Computed values

| compound | symmetry | case | functional | remark | result | measured |
|---|---|---|---|---|---|---|
| LiAs₃O₄Cl₂ | No. 1 | - | r2SCAN+rVV10 | - | pressure derivative of the average refractive index (dn/dP) 32.69 10⁻³ per GPa; max. stress optical coefficient (SOC) 24.33 per TPa; maximum acousto-optic figure of merit M_2 for longitudinal waves 61.3 10⁻¹⁵ s³/kg; largest Brillouin scattering figure of merit n⁷p²/ρv 1524.1 10⁻⁹ m² s/kg | - |
| AuSiP | R3m | - | r2SCAN+D4 | - | net magnetic moment μ 0.0 Bohr magnetons per atom | - |
| BaS₂ | No. 140 | - | DFT-r2SCAN | - | computed E_g 1.8 eV | BaS2 (C2/c): band gap 2.7 eV (film, 295 K, optical transmission) |
| Tm2Zn17 | R-3m | - | DFT-PBEsol | - | average linear CTE at 300 K from full quasi-harmonic PBEsol calculations 21.4 ppm/°C; proportion of the positive thermal expansion contribution cancelled by negative-Grüneisen phonons at 300 K in PBEsol 0.0 % | - |
| CoPS | No. 31 | - | DFT-r2SCAN | - | ΔH_f -0.6 eV atom⁻¹ | - |
| Pb₂(HF₂)(PF₆)F₂ | No. 2 | - | BSE on r2SCAN | - | P K-edge linear dichroism 0.514 Mb; energy of the first P K-edge peak below the conduction band minimum (BSE) -1.2 eV | - |
| RbNaZnTe₂ | No. 12 | - | r2SCAN+rVV10 | - | density ρ 3.90 g/cm^3; energy above the convex hull of competing phases 62 meV/atom; atomization energy per atom 2.63 eV atom⁻¹ | - |
| LiSnP | R3m | element: Li | PBEsol, harmonic | - | lowest Γ-point optical phonon frequency (PBEsol, negative if imaginary) 26 cm^-1; PBEsol maximum zone-center phonon frequency without the nonanalytic term 345 cm^-1; PBEsol frequency of the softest cell-doubling mode (negative values denote imaginary modes) 11 cm^-1; most negative imaginary-mode wavenumber calculated with the PBEsol functional (0 if none) 0 cm^-1; PBEsol highest phonon frequency ω_max 361 cm^-1; average phonon frequency (PBEsol) 188 cm^-1 | - |
| Cs₂TiO₂F₂ | No. 42 | - | at 0 K, r2SCAN+rVV10 | - | maximum r_ij^S 9.45 pm/V; highest clamped EO figure of merit n³r 54.5 pm/V; n³r^S/ε in the optimum orientation (ε ∥ applied field) 7.79 pm/V | - |
| KNaSiF₆ | No. 146 | - | DFT-r2SCAN | without LO-TO splitting | maximum zone-center phonon frequency (no LO-TO splitting) 729 cm^-1 | - |
| LiZnI₅ | No. 8 | - | r2SCAN, of the electrons alone | - | n 1.971 | - |
| Ba₄P₂O | No. 107 | - | DFT-HSE06 | - | computed E_g 1.3 eV | - |
| ZrTi(CN2)N2 | P3m1 | - | r2SCAN+rVV10 | without LO-TO splitting | maximum zone-center phonon frequency (no LO-TO splitting) 2108 cm^-1 | - |
| Ba₂SrO₂ | No. 63 | - | DFT-r2SCAN | - | ΔH_f -2.2 eV atom⁻¹ | - |
| CsVB2O6 | Cc | - | DFT-r2SCAN | - | electronic contribution to the dielectric constant 3.24; min. optical phonon freq. (Γ point) 36 cm^-1; wavenumber of the highest vibrational mode at the Brillouin zone center with TO–LO splitting 1478 cm^-1 | - |
| Ca₃Rh(CN)₃ | No. 176 | temperature: 300 | DFT-r2SCAN | - | maximum directional lattice thermal conductivity at 300 K from the Boltzmann transport equation with r2SCAN 2.65 W/m·K; 300 K lattice thermal conductivity (LTC) in the lowest-κ direction from r2SCAN Boltzmann transport calculations 1.52 W/m·K; κ_L anisotropy (max/min) at 300 K from the r²SCAN phonon BTE 1.74; lattice contribution to the thermal conductivity at 300 K (directional average, single isotope per element, r2SCAN + BTE) 1.91 W/m·K; average frequency-normalised phonon broadening at 300 K at the r2SCAN level 4.6 %; r2SCAN coherence fraction κ_C/(κ_P + κ_C) at 300 K 18 % | - |
| Nd2Ti3O9 | C2/m | - | r2SCAN, of the electrons alone, at long wavelengths | - | n 2.378; birefringence 0.022 | - |
| SrCa₃Pd | No. 123 | wavelength: 633, thickness: 10 | DFT-PBEsol | - | average 700–1350 nm optical absorption per particle volume for a small spherical nanoparticle in water 5.9 μm² per μm³; mean imaginary relative permittivity ε″ due to interband transitions in the 800–2500 nm range 31.9 | - |
| monoclinic ScOF | - | - | HSE06, of the electrons alone, at long wavelengths | - | birefringence 0.153; n 1.804 | - |
| SrCdF₄ | No. 123 | - | DFT-r2SCAN | - | density ρ 5.25 g/cm^3; atomization energy per atom 4.41 eV atom⁻¹ | - |
| CaCu2Al2 | I4/mmm | - | DFT-r2SCAN | - | width of the energy window where the principal components of Re ε differ in sign 0.00 eV; CIELAB chroma C*_ab 9; L* value 86; colour coordinate a* -2; colour coordinate b* 8; minimum ħω_p over polarizations 5.78 eV | - |
| CaCu₅ | No. 191 | - | DFT-r2SCAN | - | net magnetic moment μ 0.0 Bohr magnetons per atom | - |
| TlMoO₂F₃ | No. 4 | - | DFT-HSE06 | - | computed E_g 3.9 eV | - |
| ZnBe₃Se₄ | No. 215 | - | DFT-HSE06 | - | computed direct band gap 3.56 eV | - |